Calculated properties

When YTi3O6 (Ia-3, no. 206) is calculated with r2SCAN+U, the theoretical density is 4.57 g/cm^3 and the decomposition energy (negative if stable) is 72 meV per atom.

When Ba3Y4O9 (R3, no. 146) is calculated with r2SCAN, the shear modulus is 50 GPa and the Young's modulus E is 129 GPa.

When GeO2 (I4/m, no. 87) (no spin) is calculated with r2SCAN+U, the shear modulus is 61.6 GPa and the Young's modulus E is 162 GPa. When GeO2 (amorphous, vitreous) is measured, the shear modulus is 18.9 GPa (77 K) and the Young's modulus is 43.3 GPa (298 K).

When paraelectric LiTaO3 is calculated with r2SCAN+rVV10, the B_0 is 170 GPa. In the lab, LiTaO3 (trigonal, R3c) shows a bulk modulus of 126.36 GPa (298 K, Hill average of measured adiabatic single-crystal elastic constants).

We ran TASK on AlRhSe3 (R3m, no. 160) and found that its computed min. direct gap minus E_g (TASK mGGA) is 0.17 eV.

When HgAl4As4Te (Imm2) (temperature: 300, mass of: Al, mass: 9.0) is calculated with Boltzmann equation in PET-MAD, on a structure that the potential relaxed and DFT didn't, with Al's mass set to 9, the mean phonon thermal conductivity at room temperature from ML-potential Boltzmann transport with mass substitution on one element is 2.81 W/m·K, the directionally averaged lattice thermal conductivity of the isotopically pure crystal at room temperature from the Boltzmann transport equation using a machine-learned interatomic potential, with a modified mass for one element is 2.83 W/m·K, the mean frequency-normalised phonon broadening at room temperature from Boltzmann transport using an ML force field with one element's atomic mass artificially changed is 3.14 %, the relative coherence contribution to the lattice thermal conductivity at room temperature (BTE, machine-learned potential, mass of one element modified) is 5.02 %, the MLP-BTE ratio of four-phonon to total scattering for heat-conducting modes at room temperature, with the mass of one atomic species altered is 14.2 % and the phonon MFP at 50% κ_L accumulation at room temperature from the MLIP-based BTE with the atomic mass of one element modified is 12.3 nm.

We ran a learned potential, on a structure that the potential relaxed and DFT didn't on Cs3AlCH2Te2 (Pbca) and found that its MLIP-relaxed volume (no DFT relaxation) is 30.28 Å³ per atom, its energy of formation ΔE_f from a machine-learned interatomic potential at the geometry optimized with that potential rather than DFT is -0.758 eV/atom and its MLP-predicted formation energy with respect to competing phases for a structure relaxed by the MLP only, without DFT is 52 meV per atom.

When GaSb(BO3)2 (R-3, no. 148) is calculated with r2SCAN, calibrated, the δ_IS(¹²¹Sb) is -12.47 mm/s.

When Rb3CuO2F2(150) (Cmcm, no. 63) is calculated with r2SCAN+rVV10, the surface energy per unit area is 0.40 J/m².

We ran r2SCAN on SrB2O4 (Pbcn, no. 60) and found that its theoretical density is 3.35 g/cm^3, its decomposition energy (negative if stable) is -12 meV per atom and its cohesive energy E_c is 6.54 eV/atom.

We ran r2SCAN+rVV10 on ZnSn2O3 (Imm2, no. 44) and found that its formation enthalpy is -1.40 eV/atom.

When Au3AsS3 (R3c, no. 161) is calculated with r2SCAN+rVV10, the magnetic moment per atom is 0.00 μB/atom.

When Li2Ca6Sc4O11 (R-3m, no. 166) (wavelength: 555, thickness: 200) is calculated with PBEsol, the a* is 16, the b* is 12, the CIE 1976 a,b chroma is 20, the fraction of incident solar radiation absorbed by a flat surface is 66 %, the T_vis (daylight, 200 nm thick film) is 9 % and the hyperbolic window width ΔE is 0.32 eV.

When LiAl3P2S2 (P-4m2, no. 115) is calculated with DD-RSH-CAM, the computed E_g^dir − E_g (DD-RSH-CAM) is 0.00 eV.

When Ca4YIr (I4/m, no. 87) is calculated with r2SCAN, the average volume per atom is 35.8 Å³ per atom.

We ran r2SCAN on Na2BiInSe4(011) (P2/c, no. 13) and found that its ionisation energy is 4.96 eV.

When Li3Se4 (P1, no. 1) is calculated with Meep, on r2SCAN+rVV10 with the gap of HSE06, the wire-grid PER at 193 nm is 34.0 dB and the pass-axis transmittance of the wire grid at 193 nm is 29 %.

We ran r2SCAN on pyrochlore AlF3 and found that its electronic contribution to the dielectric constant from r2SCAN is 1.69.

We ran r2SCAN on Sr2PaP3 (C2/m) and found that its B_0 is 65 GPa.

When TmCuZnS3 (R3m, no. 160) is calculated with r2SCAN+rVV10, the B_0 is 84 GPa.

When BeAlB (F-43m) is calculated with r2SCAN, the theoretical density is 2.56 g/cm^3, the cohesive energy E_c is 4.61 eV/atom and the N(E_F) is 0.013 per eV per atom.

When Be4SiO6 (C222) is calculated with r2SCAN, at 300 K with vibrations, the V(300 K) from r2SCAN with phonon contributions is 7.94 Å³ per atom.

We ran r2SCAN+U on pyrochlore Gd2Ti2O7 and found that its computed smallest direct band-gap energy E_g,dir is 3.45 eV. Measurements on it find a band gap of 3.5 eV (cubic pyrochlore).

When LiPd2H4 (Cmcm, no. 63) is calculated with r2SCAN, the magnetic moment per atom is 0.00 μB/atom.

When KHf2SbSe6 (P-31m, no. 162) is calculated with r2SCAN, the shear modulus is 14 GPa and the Young's modulus E is 34 GPa.

We ran HSE06 on Mg4Nb2WO12 (R-3, no. 148) and found that its computed smallest direct band-gap energy E_g,dir is 4.56 eV and its computed band gap including spin-orbit coupling is 4.40 eV.

We ran r2SCAN+U on KVO2 (C2/m, no. 12) and found that its shear modulus is 72 GPa and its Young's modulus E is 180 GPa.

We ran HSE06 on ilmenite NiTiO3 (R-3) and found that its HSE06 maximum zone-center phonon frequency without the non-analytical term correction is 723 cm-1, its HSE06 integrated intensity of the strongest infrared band is 1987 km/mol per formula unit, its summed intensity of all IR-active modes per unit volume with the HSE06 hybrid functional is 116.66 km/mol per Å³ and its fraction of the total IR intensity in the strongest line (HSE06) is 34 %. In experiments on NiTiO3 (R-3), the highest zone-centre phonon is 705 cm⁻¹ (powder, Raman spectroscopy).

We ran r2SCAN on TbNbO4 (P2/c, no. 13) and found that its theoretical density is 7.10 g/cm^3 and its decomposition energy (negative if stable) is -116 meV per atom.

When Sn4S5(231) (I4/m, no. 87) is calculated with r2SCAN+rVV10, the surface energy per unit area is 0.27 J/m².

When CaThV2O8 (I-4, no. 82) (temperature: 300) is calculated with r2SCAN+U, the κ_ph ∥ c (300 K, BTE, r2SCAN with Hubbard U) is 3.40 W/m·K.

When NbCuSi (Pnma, no. 62) is calculated with r2SCAN, the B_0 is 194 GPa.